- tetragonal ZrNbCN (space group P4mm), under uniaxial strain of +3% in the [001] direction: DFT-PBE lattice constant a 3.204 Å, lattice constant c 18.72 Å, density 7.262 g/cm³, mean distance to the nearest neighbour 2.263 Å, shortest distance from Nb to its first shell of neighbours 2.242 Å, longest distance from Nb to its first shell of neighbours 2.461 Å
- tetragonal Pd$_3$Ni$_3$Mn$_2$N$_2$ (space group P4mm), under uniaxial strain of +1.6% in the [001] direction: DFT-PBE lattice constant a 3.966 Å, lattice constant c 8.037 Å, density 8.319 g/cm³, mean distance to the nearest neighbour 2.089 Å, shortest distance from N to its first shell of neighbours 1.808 Å, longest distance from N to its first shell of neighbours 2.378 Å
- Hf2ZrNb2N5 (space group R-3m), +1% biaxial strain in the (0001) plane: DFT-PBE lattice constant a 3.207 Å, lattice constant c 38.79 Å, density 10.15 g/cm³, mean distance to the nearest neighbour 2.249 Å, shortest distance from N to its first shell of neighbours 2.236 Å, longest distance from N to its first shell of neighbours 2.320 Å
- trigonal AuCu$_9$Ga$_2$ (space group P3m1), ε$_{biax}$ = +0.8% in the (0001) plane: DFT-PBE lattice constant a 2.751 Å, lattice constant c 24.94 Å, density 9.230 g/cm³, mean distance to the nearest neighbour 2.588 Å, shortest distance from Au to its first shell of neighbours 2.751 Å, longest distance from Au to its first shell of neighbours 2.787 Å
- cubic SnZrO$_3$ (space group Pm$\bar{3}$m): DFT-PBEsol lattice constant a 4.130 Å, density 6.078 g/cm³, mean distance to the nearest neighbour 2.236 Å
- In3GaN4 (space group P3m1): DFT-PBEsol lattice constant a 3.448 Å, lattice constant c 22.48 Å, density 6.747 g/cm³, mean distance to the nearest neighbour 2.072 Å
- triclinic RbKCoF$_4$ (space group P$\bar{1}$): PBE+U lattice constant a 5.896 Å, lattice constant b 5.896 Å, lattice constant c 14.24 Å
- rhombohedral Al$_2$PAs (space group R3m), under uniaxial strain of -0.75% in the [11$\bar{2}$0] direction: DFT-PBE lattice constant a 3.971 Å, lattice constant c 19.49 Å, density 3.007 g/cm³, mean distance to the nearest neighbour 2.407 Å, shortest distance from P to its first shell of neighbours 2.386 Å, longest distance from P to its first shell of neighbours 2.414 Å
- trigonal Bi$_3$Te$_2$Se (space group P3m1), ε$_{biax}$ = -0.5% in the (0001) plane: PBE+D3(BJ) lattice constant a 4.339 Å, lattice constant c 23.47 Å, density 8.341 g/cm³, mean distance to the nearest neighbour 3.032 Å, shortest distance from Se to its first shell of neighbours 2.907 Å, longest distance from Se to its first shell of neighbours 2.923 Å
- trigonal Se (space group P3221), -1.6% biaxial strain in the (0001) plane: PBE+D3(BJ) lattice constant a 3.993 Å, lattice constant c 5.178 Å, density 5.502 g/cm³, mean distance to the nearest neighbour 2.451 Å, shortest distance from Se to its first shell of neighbours 2.451 Å, longest distance from Se to its first shell of neighbours 2.451 Å [expt.: unstrained Se (gray, hexagonal, P3121): density = 4.809 g/cm³; unstrained Se (hexagonal, P3121): a = 4.364, c = 4.959 Å (299 K, X-ray diffraction)]
- tetragonal Y$_2$CuO$_4$ (space group I4/mmm), under an applied pressure of 8 GPa: DFT-PBEsol lattice constant a 3.780 Å, lattice constant c 11.30 Å, density 6.284 g/cm³, mean distance to the nearest neighbour 2.067 Å, shortest distance from Cu to its first shell of neighbours 1.890 Å, longest distance from Cu to its first shell of neighbours 1.890 Å [expt.: Y2CuO4 (I4/mmm) at ambient pressure: a = 3.86, c = 11.72 Å (powder, X-ray diffraction)]
- orthorhombic Si$_6$C$_5$Ge (space group Pmm2): DFT-r2SCAN lattice constant a 3.137 Å, lattice constant b 9.814 Å, lattice constant c 4.536 Å, density 3.581 g/cm³, mean distance to the nearest neighbour 1.932 Å
- monoclinic B$_8$N$_7$P (space group Cm), under uniaxial strain of -0.8% in the [100] direction: DFT-PBE lattice constant a 8.739 Å, lattice constant b 2.647 Å, lattice constant c 9.240 Å, density 3.400 g/cm³, mean distance to the nearest neighbour 1.587 Å, shortest distance from B to its first shell of neighbours 1.546 Å
- Ge$_2$TeSe, free-standing 2D crystal: DFT-PBE lattice constant a 4.107 Å, lattice constant b 4.374 Å, mean distance to the nearest neighbour 2.625 Å, height between the outermost atoms 2.825 Å, shortest distance from Se to its first shell of neighbours 2.528 Å, longest distance from Se to its first shell of neighbours 2.686 Å
- Y3NiB5C2 (space group Cmcm): DFT-PBE lattice constant a 3.551 Å, lattice constant b 15.20 Å, lattice constant c 9.004 Å
- orthorhombic Sr$_4$Mn$_2$O$_7$ (space group Cmce): PBE+U lattice constant a 12.75 Å, lattice constant b 5.551 Å, lattice constant c 10.81 Å
- rhombohedral Li$_4$PCl (space group R$\bar{3}$m), ε$_{biax}$ = +1% in the (0001) plane: DFT-PBEsol lattice constant a 4.248 Å, lattice constant c 21.06 Å, density 1.425 g/cm³, mean distance to the nearest neighbour 2.455 Å, shortest distance from P to its first shell of neighbours 2.346 Å, longest distance from P to its first shell of neighbours 2.487 Å
- trigonal TaNbC (space group P3m1): DFT-PBE lattice constant a 3.129 Å, lattice constant c 24.89 Å, density 11.25 g/cm³, mean distance to the nearest neighbour 2.196 Å, shortest distance from Nb to its first shell of neighbours 2.195 Å, longest distance from Nb to its first shell of neighbours 2.201 Å
- Y2TaNbO8 (space group P2), at 8 GPa: DFT-r2SCAN lattice constant a 5.059 Å, lattice constant b 5.323 Å, lattice constant c 5.244 Å, density 6.850 g/cm³, mean distance to the nearest neighbour 1.960 Å, shortest distance from Nb to its first shell of neighbours 1.846 Å
- tetragonal Li$_2$TaNbO$_6$ (space group P4/m), under an applied pressure of 8 GPa: DFT-PBEsol lattice constant a 5.269 Å, lattice constant c 3.873 Å, density 5.926 g/cm³, mean distance to the nearest neighbour 2.019 Å, shortest distance from Nb to its first shell of neighbours 1.937 Å, longest distance from Nb to its first shell of neighbours 1.955 Å
- R-phase BFO: DFT-PBE lattice constant a 5.619 Å, lattice constant c 14.01 Å, density 8.135 g/cm³, mean distance to the nearest neighbour 2.026 Å, shortest distance from O to its first shell of neighbours 1.955 Å, longest distance from O to its first shell of neighbours 2.489 Å [expt.: a = 5.564, c = 13.835 Å (296 K, diffraction), density = 8.31 g/cm³ (polycrystal, pycnometer)]
- trigonal CuSb$_2$GaSe$_5$ (space group P3m1): PBE+D3(BJ) lattice constant a 3.897 Å, lattice constant c 15.31 Å, density 6.364 g/cm³, mean distance to the nearest neighbour 2.696 Å
- trigonal MgZn$_3$Se$_2$Te$_2$ (space group P3m1), ε$_{biax}$ = +0.8% in the (0001) plane: DFT-PBEsol lattice constant a 4.213 Å, lattice constant c 27.51 Å, density 4.976 g/cm³, mean distance to the nearest neighbour 2.533 Å, shortest distance from Te to its first shell of neighbours 2.603 Å, longest distance from Te to its first shell of neighbours 2.790 Å
- trigonal CoPdNi (space group P$\bar{3}$m1): DFT-PBEsol lattice constant a 2.587 Å, lattice constant c 12.42 Å, density 10.34 g/cm³, mean distance to the nearest neighbour 2.518 Å
- rhombohedral ScFe$_3$Co$_8$Ga$_4$ (space group R$\bar{3}$m): DFT-PBE lattice constant a 4.081 Å, lattice constant c 40.20 Å
- SnSiC2 (space group P3m1), -3% uniaxial strain along [0001]: DFT-PBEsol lattice constant a 3.340 Å, lattice constant c 15.92 Å, density 5.534 g/cm³, mean distance to the nearest neighbour 1.961 Å, shortest distance from Sn to its first shell of neighbours 2.081 Å, longest distance from Sn to its first shell of neighbours 2.153 Å
- double perovskite MgLa$_2$TiO$_6$, under an applied pressure of 9 GPa: DFT-PBE lattice constant a 5.509 Å, lattice constant b 5.523 Å, lattice constant c 9.529 Å, density 6.255 g/cm³, mean distance to the nearest neighbour 2.044 Å, shortest distance from O to its first shell of neighbours 1.947 Å [expt.: MgLa2TiO6 (P21/c): a = 5.564 Å (powder XRD, on the paper's own axes)]
- α-SnO (space group P4/nmm), -1% biaxial strain in the (001) plane: r²SCAN+D3(BJ) lattice constant a 3.763 Å, lattice constant c 4.800 Å, density 6.582 g/cm³, mean distance to the nearest neighbour 2.212 Å, shortest distance from O to its first shell of neighbours 2.212 Å, longest distance from O to its first shell of neighbours 2.212 Å [expt.: unstrained SnO (litharge type (B10), P4/nmm): a = 3.802, c = 4.836 Å (299 K); unstrained SnO (tetragonal, P4/nmm): density = 6.446 g/cm³]
- InAlGa2P4 (space group #8): DFT-PBE lattice constant a 14.74 Å, lattice constant b 3.957 Å, lattice constant c 6.872 Å, density 3.792 g/cm³, mean distance to the nearest neighbour 2.404 Å, β of the conventional cell 117.7 °
- Au5Pd3Sn8 (space group P-3m1), +0.75% biaxial strain in the (0001) plane: DFT-r2SCAN lattice constant a 4.250 Å, lattice constant c 22.41 Å, density 10.68 g/cm³, mean distance to the nearest neighbour 2.782 Å, shortest distance from Au to its first shell of neighbours 2.771 Å, longest distance from Au to its first shell of neighbours 2.876 Å
- rhombohedral trizinc tellurate (space group R3): DFT-PBEsol lattice constant a 5.204 Å, lattice constant c 13.79 Å, density 6.463 g/cm³, mean distance to the nearest neighbour 1.969 Å, shortest distance from Te to its first shell of neighbours 1.941 Å, longest distance from Te to its first shell of neighbours 1.966 Å
- trigonal Ga$_6$PN$_5$ (space group P31m): DFT-PBEsol lattice constant a 5.701 Å, lattice constant c 5.365 Å, density 5.711 g/cm³, mean distance to the nearest neighbour 1.982 Å, shortest distance from P to its first shell of neighbours 2.268 Å, longest distance from P to its first shell of neighbours 2.297 Å